Calculated properties

| Crystal | Space group | Case | Method | Remark | Result | lab value |
|---|---|---|---|---|---|---|
| Sr3MgPtO6 | R-3c | - | GLLB-SC | - | hole effective mass (harmonic mean over directions) 2.013 mₑ | - |
| SnGeSi2O8 | Imm2 | +1.5% uniaxial strain along [010] | PET-MAD-S 1.6 (machine-learned potential) | - | average volume per atom 9.4 Å³/atom | - |
| RbLiF2 | C2/c | - | MACE-MPA-0 (machine-learned potential) | - | average volume per atom 16.9 Å³/atom | volume = 15.92 Å³/atom (diffraction) |
| tetragonal Sr₂FeO₃F | P4/nmm | (001) plane strained biaxially by +1% | HSE | - | maximum atom-resolved spin moment 4.172 Bohr magnetons | - |
| orthorhombic CdZnSeTe | Ima2 | - | SevenNet-0 (machine-learned potential) | - | formation energy from the elements -0.56 eV atom⁻¹ | - |
| trigonal Sc₂GaN₃ | P-3m1 | keeping the Sc₂AlN₃ lattice | GGA-PBE | - | ⟨d_NN⟩ 2.178 Å; average nearest-neighbor distance at the 6-coordinate Ga site 2.150 Å | - |
| Fe2OSe | I-4m2 | - | LDA | not the ground state | average DOS within approximately ±0.2 eV of the Fermi level 1.083 states/eV per atom; Fermi-surface average of v_F 1.300 10⁵ m/s | - |
| orthorhombic Ga₂B₂N₃As | Pmm2 | - | PET-OMat-S (machine-learned potential) | - | formation energy from the elements -0.25 eV atom⁻¹ | - |
| orthorhombic B₂NP | Pmm2 | at 0.5 gigapascals | PBE+D3(BJ) | - | d_max from B to its first coordination shell 1.550 Å; volume strain ε_V -1.602 % | - |
| monoclinic PtPdSi₂ | P2₁ | - | r²SCAN | - | average nearest-neighbor distance at the 13-coordinate Pt site 2.896 Å | - |
| WMo | Cmmm | - | rSCAN | doubtful: it includes the strain energy of another functional's geometry | E − E(Ama2) -97.24 meV per atom | - |
| trigonal ordered Ga₀.₅Al₀.₅N | P3m1 | - | r²SCAN | - | hole effective mass (harmonic mean over directions) 0.700 mₑ | - |
| GaBP2 | P-4m2 | - | GGA-PBEsol | - | lowest q = 0 optical phonon frequency ν_opt (minus sign if imaginary) 162.7 cm⁻¹ | - |
| rhombohedral Cd₃InAlO₆ | R3m | keeping the Zn₃InAlO₆ lattice | r²SCAN | - | average electron effective mass 0.21 mₑ | - |
| GaAl2N3 | Cmcm | - | PET-OMat-S (machine-learned potential) | - | average volume per atom 10.5 Å³/atom | - |
| ordered W₀.₅Mo₀.₅O₃ | - | free-standing 2D crystal, strained +0.8% along both in-plane axes | HSE06@PBE | doubtful | conduction band minimum below the vacuum level 6.32 eV | - |
| rhombohedral SbNi₂AlO₆ | R3 | - | LDA | doubtful: it includes the strain energy of another functional's geometry | formation energy from the elements -1.63 eV atom⁻¹ | - |
| tetragonal GeTiO₃ | P4mm | - | PBE0 | - | computed E_g^dir 4.841 eV | - |
| rhombohedral ordered Hf₀.₂Zr₀.₈Se₂ | R-3m | - | r²SCAN | - | formation energy from the elements -1.22 eV atom⁻¹ | - |
| trigonal BaCa₂F₆ | P-3m1 | ordering with P3m1 symmetry, 17% of pairs unlike | PBEsol+D3 | doubtful: it includes the strain energy of another functional's geometry | energy per atom referenced to the P-3m1-ordered phase with 33% unlike pairs -3.815 meV per atom | - |
| hexagonal Fe₂OS | P-6m2 | at 10 gigapascals | LAK | doubtful | average volume per atom 11.9 Å³/atom | - |
| MoSSe | - | sheet, -1.5% uniaxial strain in its plane, at right angles to a shortest lattice vector | r2SCAN+rVV10 | doubtful | conduction band minimum below the vacuum level 4.34 eV | - |
| orthorhombic NbTiMoN₃ | Amm2 | (001) plane strained biaxially by +0.8% | optB88-vdW | - | average volume per atom 10.4 Å³/atom | - |
| tetragonal PtCdSb₃ | I4mm | - | rVV10 | - | unit cell dimension a 3.894 Å; lattice constant c 17.16 Å; ρ 8.585 g/cc; ⟨d_NN⟩ 2.859 Å | - |
| tetragonal SrAgNiAs₂ | I-4m2 | (001) plane strained biaxially by -1% | GGA-PBEsol | - | unit cell dimension a 4.212 Å; lattice constant c 10.72 Å; ρ 7.053 g/cc; ⟨d_NN⟩ 2.663 Å; shortest Sr–neighbor distance in the first coordination shell 3.252 Å; d_max from Sr to its first coordination shell 3.409 Å | - |
| ordered In₀.₇₅Ga₀.₂₅Se | - | free-standing 2D crystal, uniaxially strained in-plane by +4.8%, normal to a shortest lattice vector | HSE06@PBE | - | ionisation energy 6.27 eV | - |
| monoclinic Y₂TaNbO₈ | P2 | - | MACE-MPA-0+D3(BJ) (machine-learned potential) | - | lowest q = 0 optical phonon frequency ν_opt (minus sign if imaginary) 122.0 cm⁻¹ | - |
| anatase titanium dioxide | I4₁/amd | (001) plane strained biaxially by -1.5% | GW (G0W0@PBEsol) | - | computed E_g^dir 4.194 eV | unstrained TiO2 (anatase, I41/amd): smallest direct gap = 3.98 eV (experiment quoted from earlier work) |
| zinc chloride | - | free-standing 2D crystal | WC | - | hole effective mass (harmonic mean over directions) 1.138 mₑ; average in-plane Young's modulus of the sheet 40.90 N/m | - |
| Fe2C | Pnnm | no spin | GGA-PBEsol | - | unit cell dimension a 4.387 Å; lattice constant b 4.286 Å; lattice constant c 2.817 Å; ρ 7.757 g/cc; ⟨d_NN⟩ 1.886 Å | Fe2C (Pnnm): a = 4.318 Å (nanostructure, quoted experiment, on the paper's own axes); Fe2C (phase not stated): density = 7.185 g/cm³ (X-ray) |
| tetragonal barium titanate | - | under uniaxial strain of -1.2% in the [110] direction | GGA-PBEsol | - | strain energy per atom 1.643 meV per atom; tension-positive uniaxial stress -3.304 GPa | - |
| tetragonal Mg₂ZnCdO₄ | P-4m2 | under uniaxial strain of -2% in the [110] direction | PBE+D3 | doubtful | hole effective mass (harmonic mean over directions) 0.715 mₑ | - |